HfZrO4 (HZO) [Pc, no. 7], biaxially strained by -1.6% in the (001) plane by GGA-PBEsol -> frequency of the lowest Γ-point optical mode (negative values denote imaginary frequencies) 135.2 cm-1
VS2 (vanadium disulfide), free-standing 2D crystal by revPBE -> frequency of the lowest Γ-point optical mode (negative values denote imaginary frequencies) 199.2 cm-1
CsRbCl2 [P4/mmm] by GGA-PBE -> frequency of the lowest Γ-point optical mode (negative values denote imaginary frequencies) 33.77 cm-1, average ε∞ 2.672
PdAl2 [Fm-3m, no. 225] by GGA-PBE -> frequency of the lowest Γ-point optical mode (negative values denote imaginary frequencies) 232.4 cm-1
cubic strontium titanium oxide, uniaxial strain ε = +2% along [001] by rigid-ion Morse (force field) -> frequency of the lowest Γ-point optical mode (negative values denote imaginary frequencies) 164.2 cm-1
GeBiSbTe4 [P2, no. 3] by SevenNet-l3i5 (machine-learned potential) -> frequency of the lowest Γ-point optical mode (negative values denote imaginary frequencies) -40.69 cm-1
NaCa2Nb3O10 [P4/mmm] by MACE-MPA-0 (machine-learned potential) -> frequency of the lowest Γ-point optical mode (negative values denote imaginary frequencies) -110.2 cm-1
TaTi3Si4 [Pmmm, no. 47] by PET-OMAD-S (machine-learned potential) -> frequency of the lowest Γ-point optical mode (negative values denote imaginary frequencies) -43.41 cm-1
LuScAl2O6 [Imm2] by SevenNet-l3i5 (machine-learned potential) -> frequency of the lowest Γ-point optical mode (negative values denote imaginary frequencies) 11.76 cm-1
CoCl2 (cobalt dichloride), free-standing 2D crystal by DFT-LDA -> frequency of the lowest Γ-point optical mode (negative values denote imaginary frequencies) 161.8 cm-1
Li3Mg5 [P3m1] by PET-OMat-S (machine-learned potential) -> frequency of the lowest Γ-point optical mode (negative values denote imaginary frequencies) 47.01 cm-1
GeSnO3 [Amm2, no. 38] by PET-OMat-S (machine-learned potential) -> frequency of the lowest Γ-point optical mode (negative values denote imaginary frequencies) -218.7 cm-1
CoCu2Al [P2/m, no. 10] by GGA-PBE -> frequency of the lowest Γ-point optical mode (negative values denote imaginary frequencies) 65.54 cm-1
2H graphite (carbon), biaxially strained by +1% in the (0001) plane by rVV10 (remark: doubtful) -> frequency of the lowest Γ-point optical mode (negative values denote imaginary frequencies) 34.77 cm-1
beta-silicon nitride [P6_3/m, no. 176], biaxially strained by +1.2% in the (0001) plane by GGA-PBEsol -> frequency of the lowest Γ-point optical mode (negative values denote imaginary frequencies) 181.4 cm-1, average ε∞ 4.347 [experimental value: unstrained Si3N4 (P63/m): electronic permittivity = 4]
Y3C2Br [P-3m1] by PET-OMat-S (machine-learned potential) -> frequency of the lowest Γ-point optical mode (negative values denote imaginary frequencies) 59.41 cm-1